Computed values

| Compound | Space group | System | Functional | Remark | Result | lab value |
|---|---|---|---|---|---|---|
| rhombohedral magnesium beryllium zinc sulfide MgBeZn2S4 | R3m | - | DFT-PBEsol | - | volume per atom 18.7 Å³/atom | - |
| orthorhombic lead tin selenide PbSnSe2 | Pmm2 | - | DFT-PBEsol | - | D_calc 7.315 g/cc; average nearest-neighbor distance 2.965 Å; lattice parameter along the a axis 4.264 Å; b 6.027 Å; c-axis length 4.274 Å; mean distance d_avg of the 6 nearest atoms from the Se site 3.018 Å | - |
| Ni3Ag3Sn2 | Amm2 | -1% biaxial strain in the (001) plane | DFT-PBEsol | - | volume per atom 15.2 Å³/atom | - |
| monoclinic ordered Cd0.25Zn0.75O | C2/m | lattice fixed to that of MgZn3O4 | SevenNet-l3i5 (machine-learned potential) | without LO-TO splitting | ω_max(Γ) 534 cm⁻¹ | - |
| monoclinic hafnium molybdenum oxide HfMoO5 | C2/m | -2.4% strain applied along the [100] axis | DFT-r2SCAN | - | volume per atom 14.2 Å³/atom | - |
| monoclinic zinc pyroarsenate | C2/m | - | DFT-PBEsol | - | volume per atom 11.9 Å³/atom | Zn2As2O7 (C2/c): volume 12.13 Å³/atom (240 K, diffraction) |
| Li4CaN2 | I41/amd | - | PBE+D3(BJ) | doubtful: it includes the strain energy of another functional's geometry | formation energy -0.63 eV per atom | - |
| trigonal Bi4P2Te5Se | P3m1 | ε_biax = +2% in the (10-10) plane, all other strains zero | DFT (LDA) | - | theoretical E_gap 0.00 eV | - |
| trigonal GaNO4 | P3121 | - | MACE-MPA-0 (machine-learned potential) | - | arithmetic mean of the Voigt and Reuss shear moduli 35.81 GPa; isotropic Young's modulus in the Voigt–Reuss–Hill (VRH) scheme 91.96 GPa; elastic tensor component C11 98.91 GPa; elastic tensor component C12 47.32 GPa; elastic tensor component C13 46.26 GPa; elastic tensor component C33 181.4 GPa | - |
| indium(III) phosphide | - | +1.6% strain applied along the [001] axis | PBE0 | - | theoretical minimum direct energy gap 1.934 eV | unstrained InP (sphalerite, F-43m): band gap 1.35 eV (at Γ) |
| molybdenum rhenium sulfide MoReS4 | - | ultrathin sheet, biaxially strained in plane by -1.6% | MACE-MPA-0 (machine-learned potential) | - | strain-induced change in total energy 9.982 meV/atom; mean in-plane 2D stress (positive = tensile) -3.393 N/m | - |
| monoclinic hafnium niobium carbide Hf5NbC6 | C2/m | (001) biaxial strain, ε = +2% | DFT-r2SCAN | - | volume per atom 12.6 Å³/atom | - |
| orthorhombic PbGeS2 | Pmc21 | under uniaxial strain of -1.5% in the [100] direction, other dimensions fixed | optB88-vdW | - | harmonic average of the effective mass of holes over crystal directions 2.197 mₑ; strain-induced change in total energy 1.284 meV/atom; tension-positive uniaxial stress -1.119 GPa | - |
| tetragonal intermetallic Hf2Ag | I4/mmm | - | DFT-PBEsol | without LO-TO splitting | ω_max(Γ) 161 cm⁻¹ | - |
| hexagonal TaSiC2 | P63mc | - | DFT-PBE | doubtful | c-axis length 11.07 Å | - |
| hexagonal lithium chloride | P63mc | - | optB88-vdW | - | theoretical minimum direct energy gap 5.935 eV | LiCl (Fm-3m): band gap 9.4 eV |
| orthorhombic intermetallic FeCoPt2 | Cmmm | - | PET-OMat-S (machine-learned potential) | - | formation energy -0.18 eV per atom | - |
| rhombohedral InSbTe3 | R3m | - | TPSS | doubtful | DOS within ~0.2 eV of EF 0.150 states/eV per atom | - |
| hexagonal MoSSe | P-6m2 | - | HSE06@PBE | - | theoretical E_gap 1.20 eV | MoSSe (P3m1): band gap 1.96 eV (film, 1 layer, 13 K, scanning tunnelling spectroscopy) |
| rhombohedral magnesium zinc tin oxide MgZnSn2O6 | R3 | - | HSE06@PBE | - | theoretical minimum direct energy gap 3.880 eV | - |
| trigonal Sr2H3I | P-3m1 | - | DFT-PBE | - | lattice parameter along the a axis 4.248 Å; c-axis length 7.718 Å; D_calc 4.201 g/cc; average nearest-neighbor distance 2.675 Å; min. Sr–1NN distance 2.469 Å; distance from strontium to the furthest atom in its first coordination sphere 2.471 Å | a = 4.26, c = 7.749 Å |
| trigonal InAl2As2Sb | P3m1 | - | PET-OMat-S (machine-learned potential) | - | formation energy -0.28 eV per atom | - |
| petedunnite (CaZnSi2O6) | - | +2.25% shear deformation between [100] and [010] | DFT-r2SCAN | - | harmonic average of the effective mass of holes over crystal directions 2.543 mₑ; strain-induced change in total energy 1.000 meV/atom; shear stress σs 1.280 GPa | - |
| cubic intermetallic Lu4FeIn6Ga6 | Im-3m | - | DFT-PBE | - | volume per atom 20.9 Å³/atom | - |
| BiGaN2 | R-3m | - | DFT-r2SCAN | - | DOS within ~0.2 eV of EF 0.058 states/eV per atom | - |
| rhombohedral ordered In0.2Ga0.8As | R3m | - | DFT-PBE | - | D_calc 5.129 g/cc; average nearest-neighbor distance 2.501 Å; lattice parameter along the a axis 4.126 Å; c-axis length 50.63 Å; mean distance d_avg of the 4 nearest atoms from the As site 2.529 Å | - |
| defect chalcopyrite zinc gallium telluride | - | - | HSE06@PBE | - | theoretical minimum direct energy gap 1.862 eV | band gap 1.35 eV (defect chalcopyrite, 298 K, structure uncertain) |
| hexagonal intermetallic NiPtAl6 | P-6m2 | - | PET-OMat-S (machine-learned potential) | - | formation energy -0.41 eV per atom | - |
| tetragonal intermetallic Th2Au | I4/mcm | - | MACE-MPA-0 (machine-learned potential) | - | volume per atom 28.1 Å³/atom | volume 27.79 Å³/atom (diffraction) |
| orthorhombic Hf3ZrCP3 | Amm2 | - | DFT-PBE | - | DOS within ~0.2 eV of EF 0.342 states/eV per atom | - |
| monoclinic zirconium nickel silicide Zr3NiSi4 | Pm | lattice fixed to that of Ti3NiSi4 | AM05 | - | DOS within ~0.2 eV of EF 0.474 states/eV per atom | - |
| SnSiO4 | Cmmm | -1.5% biaxial strain in the (100) plane | DFT-PBEsol | - | theoretical minimum direct energy gap 2.304 eV | - |